Simulation summary

formula  symmetry  system  method  remark  result  experimental value
Sn3Ge4Se4Te3  R3m, no. 160  +2.4% isotropic strain within the (0001) plane  SevenNet-0 (machine-learned potential)  -  elastic strain energy 6.461 meV/atom; ⟨σ∥⟩ (tension positive) 1.509 GPa  -
orthorhombic BTO  -  -  GGA-PBE  without LO-TO splitting  maximum zone-center phonon frequency (no LO-TO splitting) 551 cm⁻¹  highest zone-centre phonon = 532 cm⁻¹ (Raman scattering)
Sc2YAlSb4  Pmmm, no. 47  P = 5 GPa  LDA  -  density of states within about 0.2 eV of the Fermi energy 0.261 states/eV per atom  -
AlB2N3  Fmm2, no. 42  -  rev-vdW-DF2  -  harmonic mean of the directional hole effective masses 1.109 m_e  -
PtPd3Ni2Si3  Amm2, no. 38  -  optB88-vdW  -  density of states within about 0.2 eV of the Fermi energy 0.214 states/eV per atom  -
SnWO5  Pmc2_1, no. 26  +2% isotropic strain within the (100) plane  PET-OMat-S (machine-learned potential)  -  V/N 18.4 A^3/atom  -
Ti3P-type Nb3Si  -  -  r2SCAN+SOC  -  density of states within about 0.4 eV of the Fermi energy 0.653 states/eV per atom  -
Li2TaSbO6  R3, no. 146  P = 9 GPa  SevenNet-0+D3(BJ) (machine-learned potential)  -  V/N 9.9 A^3/atom  -
ScNb2AsS4  P-3m1, no. 164  -  GGA-PBE  -  heat of formation -0.86 eV atom⁻¹  -
Ga3As2Sb  I-4m2, no. 119  -  LDA  doubtful: so small a gap may close between the k-points  calculated electronic band gap 0.09 eV  -
κ-carbide AlCo3C  -  -  GGA-PBEsol  doubtful  density of states within about 0.2 eV of the Fermi energy 0.491 states/eV per atom  -
MnPtAgPb  P-43m  -  GGA-PBEsol  -  mass density 13.01 g/cm3; average nearest-neighbour interatomic distance 2.784 Å; unit-cell parameter a 6.609 Å  -
HfSn3Se6S2  -  isolated sheet, isotropic in-plane strain of -1.5%  r²SCAN  doubtful  harmonic mean of the directional hole effective masses 0.548 m_e  -
FePtNi6  P4/mmm, no. 123  +1.5% isotropic strain within the (001) plane  GGA-PBEsol  -  strain along the (001) plane normal -1.811 %  -
AlIn4GaS6  -  isolated sheet, lattice fixed to that of AlIn4GaSe6  GGA-PBE  doubtful  electron affinity 4.91 eV  -
Ta2O5 (tantala)  Cmmm, no. 65  -  GW (G₀W₀@PBE)  -  calculated lowest direct bandgap 4.079 eV  Ta2O5 (Amm2): band gap = 4.0 eV (powder, diffuse reflectance)
In3Ga2PAs4  R3m, no. 160  -  GFN1-xTB (tight binding)  -  bulk modulus B 60 GPa  -
WReS2Se2  P-6m2  -  r²SCAN  -  net magnetization 0.13 μB/atom  -
In2GaAsSb2  Pmn2_1, no. 31  +1.2% axial strain in the [100] direction  LDA  -  V/N 29.8 A^3/atom  -
eta2-AlCu  C2/m  -  r²SCAN  -  heat of formation -0.24 eV atom⁻¹  formation enthalpy = -39.9 kJ/mol (η2)
WSSe  P-6m2, no. 187  -  rVV10  -  calculated electronic band gap 0.31 eV  WSSe (P3m1): optical gap = 1.9 eV (film, 1 layer, 0 K, photoluminescence)
MgGeN2 (magnesium germanium nitride)  P3m1, no. 156  -  RPBE  -  heat of formation -0.23 eV atom⁻¹  -
Ta2Cr3NbC6  Pmmm  -0.75% uniaxial strain along [010]  LDA  -  density of states within about 0.4 eV of the Fermi energy 0.692 states/eV per atom; spin polarisation near the Fermi level 36.15 %; maximum site-projected spin moment 1.598 μ_B  -
Pd3AgSn  R3m, no. 160  -  PET-OMat-S (machine-learned potential)  -  V/N 17.7 A^3/atom  -